Calculated properties

compound & space group & system & theory & theoretical bandgap energy [eV] & measured \\
\hline
tetragonal BTO & No. 99 & - & LDA & 1.80 & band gap = 3.1 eV (undoped, approximate) \\
ordered MoSe$_{0.75}$Te$_{1.25}$ & No. 6 & at 8 GPa & LDA & 0.00 & - \\
Al8Te4Se3S & P3m1 & - & GGA-PBE & 0.97 & - \\
paraelectric lithium niobate & No. 167 & - & GGA-PBE & 2.59 & LiNbO3 (R3c): band gap = 4.0 eV (approximate) \\
antifluorite sodium selenide & - & +2% uniaxial strain along [001], other dimensions held & GW (G₀W₀@PBE) & 3.38 & - \\
h-BN & P63/mmc & -1.5% uniaxial strain along [1-100] & HSE & 4.84 & unstrained BN (hexagonal, P63/mmc): band gap = 6.4 eV (approximate) \\
InLi$_3$H$_8$N$_4$ & No. 82 & - & GGA-PBEsol & 1.22 & - \\
GaAlO$_3$ & No. 161 & -3% uniaxial strain along [0001], other dimensions held & GGA-PBE & 3.86 & GaAlO3 (alloy, R-3c): band gap = 6.45 eV (film, XPS energy-loss onset) \\